## ordered Sr1.5Ca0.5ZnN2 (space group No. 38)
MACE-MPA-0 (machine-learned potential) results
cell volume per atom: 19 Å³ per atom

## BiSbMnFeO6 (space group No. 146)
PET-OMat-S (machine-learned potential) results
cell volume per atom: 13 Å³ per atom

## Si5C3 (space group P-43m)
PET-MAD-S 1.6 (machine-learned potential) results
cell volume per atom: 12 Å³ per atom

## MoSeTe (space group No. 186)
PET-OMat-S+D3(BJ) (machine-learned potential) results
cell volume per atom: 22 Å³ per atom

## hexagonal gallium phosphide
PBE results
cell volume per atom: 21 Å³ per atom
experiment: GaP (F-43m): volume = 20.24 Å³/atom (diffraction)

## InAlN2 (space group Pmc21)
PBE results
cell volume per atom: 13 Å³ per atom

## Cd2Sn2AsP3 (space group C2)
PET-OMAD-S (machine-learned potential) results
cell volume per atom: 26 Å³ per atom

## Al6SbAs5 (space group No. 157)
PBEsol results
cell volume per atom: 24 Å³ per atom

## TiGeO4 (space group Cmmm)
LDA results
cell volume per atom: 10 Å³ per atom

## CuPt-ordered GaAlAs2 (space group R3m)
PBEsol results
cell volume per atom: 23 Å³ per atom

## ordered Sn0.25Si0.25Ge0.5 (space group No. 160)
PET-MAD-S 1.6 (machine-learned potential) results
cell volume per atom: 25 Å³ per atom

## rhombohedral perovskite lanthanum aluminate
PBEsol results
cell volume per atom: 11 Å³ per atom
experiment: volume = 11.05 Å³/atom (diffraction)

## Cd3ZnTe4 (space group Amm2)
Stillinger-Weber (force field) results
cell volume per atom: 32 Å³ per atom

## Na2CuO2 (space group No. 71)
PBE results
cell volume per atom: 14 Å³ per atom

## ordered Al0.75Ga0.25Sb (space group No. 215)
PET-OMAD-S (machine-learned potential) results
cell volume per atom: 29 Å³ per atom

## CaZn2Pd3 (space group No. 191)
PBE results
cell volume per atom: 18 Å³ per atom